DFT results

| Formula | Space group | Case | experiment | Theory | Remark | Result |
|---|---|---|---|---|---|---|
| SrRuRhP2 | I-4m2 | (100) surface, 3.9 Å film | - | HSE03 | doubtful | density of states within about 0.2 eV of the Fermi level 0.503 states/eV per atom |
| V6Pd3NiAg2 | C2/m | - | - | DFT-LDA | doubtful: it includes the strain energy of another functional's geometry | energy of mixing from V2PdAg and V2PdNi in the P4/mmm structure 8.566 meV/atom |
| La2Ag3InAl4 | P-4m2 | - | - | DFT-LDA | - | density of states within about 0.4 eV of the Fermi level 0.460 states/eV per atom |
| ZnAs2 | P43212 | aluminum at the zinc position (Al_Zn), 1 of 16 replaced | undoped ZnAs2 (P21/c): band gap 1.05 eV (a direct gap, at an unstated temperature, from exciton absorption spectra) | HSE06 hybrid DFT | - | computed widest gap near the Fermi level 1.478 eV; computed gap between filled and empty levels 0.000 eV |
| Ca2BiSb (11-20) surface | R3m | film thickness 4.9 Å | - | r2SCAN meta-GGA | - | mean distance to the nearest neighbour 3.072 Å; distance between the film's outermost nuclei 2.843 Å; shortest distance between two atoms 3.047 Å |
| Y2Pd2Cu3 | C2/m | - | - | r2SCAN meta-GGA | - | volume 18 Å³ per atom |
| Y5S6 (010) surface | C2/m | film thickness 11.5 Å | - | r2SCAN+SOC | doubtful: it includes the strain energy of another functional's geometry | surface energy 1.5 J/m² |
| SbGaTe3 | P21/m | sheet, 1 layer | - | DFT-LDA | doubtful: it includes the strain energy of another functional's geometry | formation energy -0.1 eV per atom |